Calculated properties

trigonal TiW2Si2C5 (P3m1) was studied in PET-MAD-S 1.6 (machine-learned potential), where its formation energy equals 0.12 eV per atom.

Within GFN1-xTB (tight binding), trigonal Ge3Si2C (P3m1) is found to have an elastic-constant Debye temperature TD of 264.6 K.

tetragonal ordered GaP0.4Sb0.6 (I-4m2) was studied in PET-MAD-S 1.6 (machine-learned potential), where its lowest optical-branch frequency at the BZ center (negative for an imaginary mode) equals 52.21 cm⁻¹, its average κL at 300 K equals 18.86 W m⁻¹ K⁻¹, its in-plane (⊥ c) lattice thermal conductivity at 300 K equals 21.69 W m⁻¹ K⁻¹ and its κl,avg (300 K, no isotope scattering) equals 19.27 W m⁻¹ K⁻¹.

tetragonal Zn2La2AsSbO2 (P4mm) was studied in DFT-PBEsol, where its lowest optical-branch frequency at the BZ center (negative for an imaginary mode) equals 62.31 cm⁻¹.

Measurements on Sc2S3 (Fddd) find a band gap of 2.8 eV. Within LAK, monoclinic scandium(III) sulfide (Sc2S3) (C2/m) is found to have a calculated band gap Eg of 1.61 eV.

monoclinic K4HClBr2 (P2/m) was studied in TM, where its calculated min. direct gap equals 3.920 eV.

Within DFT-PBEsol, Cs2Na2Cd2Te3Se (C2) is found to have a lowest optical-branch frequency at the BZ center (negative for an imaginary mode) of 35.86 cm⁻¹.

Within DFT-r2SCAN, monoclinic ordered Ga0.25Al0.75N (C2/m) is found to have a volume per atom of 8.5 A^3/atom.

rhombohedral Al3PO7 (R3m) was studied in BEEF-vdW, where its volume per atom equals 10.4 A^3/atom.

Within DFT (LDA), monoclinic InAl2B2As5 (Cm) is found to have a volume per atom of 19.1 A^3/atom.

Within PET-OMAD-S+D3(BJ) (machine-learned potential), monoclinic Ti2ZrSe3H3I3 (Cm) is found to have a volume per atom of 17.5 A^3/atom.

Within DFT-PBEsol, tetragonal AlPd2Y3 (P4/mmm) is found to have a lowest optical-branch frequency at the BZ center (negative for an imaginary mode) of 67.51 cm⁻¹.

PdAgO2 (Pmmm) (-2% biaxial strain in the (001) plane) was studied in DFT-r2SCAN, where its volume per atom equals 13.4 A^3/atom.

Experiment gives unstrained Cu2BaGeS4 (P3121) a band gap of 2.49 eV (UV-vis diffuse reflectance). trigonal Cu2BaGeS4 (P3121) (under biaxial strain of +1.6% in the (0001) plane, other dimensions fixed) was studied in DFT-HSE06, where its calculated band gap Eg equals 2.29 eV.

As measured, unstrained GaP0.5As0.5 (alloy, F-43m) has a band gap of 2.05 eV. trigonal ordered GaP0.5As0.5 (P3m1) (-1% biaxial strain parallel to (0001)) was studied in vdW-DF2, where its calculated band gap Eg equals 0.00 eV.

orthorhombic Cd4BeSe3Te2 (Imm2) was studied in DFT-PBEsol, where its calculated min. direct gap equals 0.532 eV.

Within DFT-PBEsol, rhombohedral Ge9C (R3m) (ε_[0001] = +1.6%, uniaxial) is found to have a DOS within ~0.2 eV of EF of 0.089 states/eV per atom, a ΔE vs. the undeformed cell of 2.617 meV per atom and a σ_uniaxial (tensile > 0) of 2.484 GPa.

Within DFT-PBEsol, orthorhombic VCa2O3 (Immm) (ε_[010] = -1.6%, uniaxial) is found to have a highest phonon frequency at q = 0 for the cell used in the calculation of 509.9 cm⁻¹, a largest local magnetic moment (spin contribution) of 2.094 μ_B, a ΔE vs. the undeformed cell of 2.807 meV per atom and a σ_uniaxial (tensile > 0) of -4.891 GPa.

Within DFT-HSE06, Sc6ZnGeN8 (P-42m) is found to have a calculated band gap Eg of 2.96 eV.

orthorhombic MoTa2CN2 (Ama2) was studied in DFT-HSE06, where its DOS within ~0.4 eV of EF equals 0.147 states/eV per atom.

rhombohedral ordered AlAs0.2Sb0.8 (R3m) (P = 6 GPa) was studied in DFT-r2SCAN, where its volume per atom equals 25.8 A^3/atom.

Within GFN1-xTB (tight binding), trigonal GeSiC (P3m1) (P = 9 GPa) is found to have a lowest optical-branch frequency at the BZ center (negative for an imaginary mode) of -43.29 cm⁻¹.

Within DFT-PBEsol, AlNbO4 (F-43m) is found to have a formation energy of -2.84 eV per atom.

In3Al3P5Sb (P3m1) was studied in optB86b-vdW, where its DOS within ~0.4 eV of EF equals 0.092 states/eV per atom.

LuSc3O6 (R-3) was studied in DFT-HSE06, where its calculated min. direct gap equals 5.920 eV.

Within DFT-r2SCAN, SrCuZnGa2 (I-4m2) is found to have a ρ of 6.059 g/cm^3, a mean nearest-neighbour distance of 2.681 Å, a length of lattice vector a of 4.335 Å, a c-axis lattice parameter of 10.38 Å and an average nearest-neighbor distance at the 4-coordinate Cu site of 2.517 Å.

Li2PbF6 (P-31m) was studied in optB86b-vdW, where its volume per atom equals 11.6 A^3/atom.

Within PET-OMAD-S (machine-learned potential), monoclinic silver tantalate (AgTaO3) (C2/m) (+1.6% biaxial strain parallel to (010)) is found to have a ΔE vs. the undeformed cell of 3.783 meV per atom and a ⟨σ∥⟩ (tension positive) of 2.630 GPa.

rhombohedral AlInSe3 (R3c) (using the InAlS3 cell parameters) was studied in B3LYP, where its calculated min. direct gap equals 2.810 eV.

Within DFT (LDA), monoclinic Zr2NaKO6 (Cm) is found to have a volume per atom of 13.5 A^3/atom.

Within SevenNet-l3i5+D3(BJ) (machine-learned potential), Cu2InAlSe4 (I-4) (-0.75% biaxial strain in the (001) plane) is found to have a lowest optical-branch frequency at the BZ center (negative for an imaginary mode) of 49.72 cm⁻¹.

hexagonal W3Te4 (P63/m) (using the Nb3Te4 cell parameters) was studied in DFT-PBEsol (remark: without LO-TO splitting), where its highest optical phonon frequency at Γ equals 199 cm⁻¹.